Computed values

Task: estimate the LAK result for CsKNa2Zn4P4 [I4mm].
Answer: calculated smallest direct gap 1.145 eV

Task: estimate the HISS result for CdAsI [P2_1/m].
Answer: calculated band gap 0.00 eV

Q: What does r2SCAN+D3(BJ) give for GeH3BCl5PSn [P21/m] (at 1 GPa) (remark: doubtful)?
A: The hole mass (harmonic mean over directions) is 2.341 m_e.

Task: estimate the HSE06 result for Pt5Ir [C2/m] (pressure: 8 GPa).
Answer: density of states within about 0.2 eV of the Fermi level 0.989 states/eV per atom

Task: estimate the HSE06 result for Mg2BeSeTe2 [Imm2] ((010) in-plane biaxial strain of -2.4%).
Answer: lattice constant a 4.066 Å, lattice constant b 13.15 Å, lattice constant c 5.910 Å, density 4.119 g/cm³, mean distance to the nearest neighbour 2.445 Å and shortest distance from Te to its first shell of neighbours 2.432 Å

Task: estimate the HSE06 result for UNaSe4 [R-3m].
Answer: calculated band gap 0.00 eV

Task: estimate the PET-OMAD-S (machine-learned potential) result for Pt4V3 [I4/mmm].
Answer: volume 14.3 Å³/atom

Q: What does PBEsol give for In6Rh4Sc3Zr3 [Amm2]?
A: The formation energy is -0.67 eV/atom.

Q: What does LDA give for GaZnBa2 [Imm2]?
A: The volume is 28.3 Å³/atom.

Q: What does r2SCAN give for Co4PtMn3 [R3m]?
A: The magnetic moment is 2.41 μB/atom.

Q: What does DD-r2SCANH give for Li2Si3O7 [Pbcm] (uniaxial [100] strain of +0.8%)?
A: The calculated smallest direct gap is 9.884 eV.

Task: estimate the SevenNet-l3i5 (machine-learned potential) result for CaMg2Co [Cmcm].
Answer: volume 21.9 Å³/atom

Q: What does HSE06+D3(BJ) give for AlSH [P1] (fixed GaSH cell)?
A: The calculated band gap is 2.77 eV.

Q: What does mTASK give for WSe2 [P-6m2] (sheared by +1.8% between the [11-20] and [1-100] axes) (remark: doubtful)?
A: The electron effective mass is 0.46 m_e.

Task: estimate the rev-vdW-DF2 result for SiTe [Cmc2_1] (uniaxial [001] strain of +0.75%).
Answer: energy relative to the unstrained cell 0.324 meV/atom and uniaxial stress, positive in tension 0.654 GPa

Q: What does OFR2 give for Ru3Nb2 [I4/mmm] (remark: doubtful: it includes the strain energy of another functional's geometry)?
A: The formation energy is -0.13 eV/atom.

Q: What does MACE-MPA-0 (machine-learned potential) give for Co5MoSi4 [P4/mmm]?
A: The elastic constant C44 is 131.4 GPa, the Poisson's ratio (Hill average) is 0.328, the longitudinal speed of sound in a polycrystal is 7.065 km/s, the transverse speed of sound in a polycrystal is 3.572 km/s and the elastic Debye temperature is 537.4 K.

Q: What does rev-vdW-DF2 give for Bi8TeSe3O2 [Pm]?
A: The volume is 28.9 Å³/atom.

Task: estimate the LDA result for CrV2NbN4 [Cmmm].
Answer: density of states within about 0.2 eV of the Fermi level 0.929 states/eV per atom, spin polarisation near the Fermi level 14.20 % and largest spin moment on one atom 1.932 μB

Q: What does PET-OMat-S (machine-learned potential) give for ZnCuBaGe2 [I-4m2]?
A: The elastic constant C44 is 16.95 GPa, the Poisson's ratio (Hill average) is 0.319, the longitudinal speed of sound in a polycrystal is 3.737 km/s, the transverse speed of sound in a polycrystal is 1.928 km/s and the elastic Debye temperature is 231.9 K.

Q: What does PBEsol give for Ni3Pt4 [R3] (ferromagnetic)?
A: The calculated band gap is 0.00 eV.

Task: estimate the PBEsol result for Zn4Cd2SeTe5 [P3m1].
Answer: bulk modulus 48 GPa

Task: estimate the BEEF-vdW result for hexagonal close-packed Al.
Answer: density of states within about 0.2 eV of the Fermi level 0.425 states/eV per atom and mean Fermi velocity 14.54 10⁵ m/s

Q: What does TASK give for AuIrS4 [P2/m] ((001) in-plane biaxial strain of +1.5%)?
A: The electron effective mass is 0.52 m_e.

Q: What does LDA give for SnIBr2 [C2/m]?
A: The electron effective mass is 0.80 m_e.

Task: estimate the MGGAC result for Al3Co4Ti [I4/mmm].
Answer: magnetic moment 0.18 μB/atom

Task: estimate the PET-OMat-S (machine-learned potential) result for PbPt2Y [P6_3/mmc].
Answer: elastic constant C44 35.83 GPa, Poisson's ratio (Hill average) 0.380, longitudinal speed of sound in a polycrystal 3.311 km/s, transverse speed of sound in a polycrystal 1.455 km/s and elastic Debye temperature 175.8 K

Task: estimate the r2SCAN result for In8As7Sb [P-4m2] ((001) in-plane biaxial strain of +1.2%).
Answer: lattice constant a 8.834 Å, lattice constant c 6.070 Å, density 5.486 g/cm³, mean distance to the nearest neighbour 2.664 Å, shortest distance from As to its first shell of neighbours 2.651 Å and longest distance from As to its first shell of neighbours 2.681 Å

Task: estimate the PET-MAD-S 1.6 (machine-learned potential) result for W2TaB4 [Immm] (sheared by +1.12% between the [100] and [010] axes).
Answer: energy relative to the unstrained cell 0.958 meV/atom and shear stress 2.746 GPa

Task: estimate the r2SCAN result for IrGe [P63/mmc].
Answer: longitudinal speed of sound in a polycrystal 4.764 km/s, transverse speed of sound in a polycrystal 2.382 km/s and elastic Debye temperature 314.7 K
In the lab, IrGe (orthorhombic MnP-type, Pnma) shows a Debye temperature of 158 K (ceramic, calorimetric, low-temperature specific heat fit below 6 K).

Q: What does PBEsol give for BiCa2NaO5 [Immm]?
A: The electron effective mass is 0.54 m_e.

Q: What does PBEsol+SOC give for MnIr2Al4 [R-3m]?
A: The magnetic moment is 0.44 μB/atom.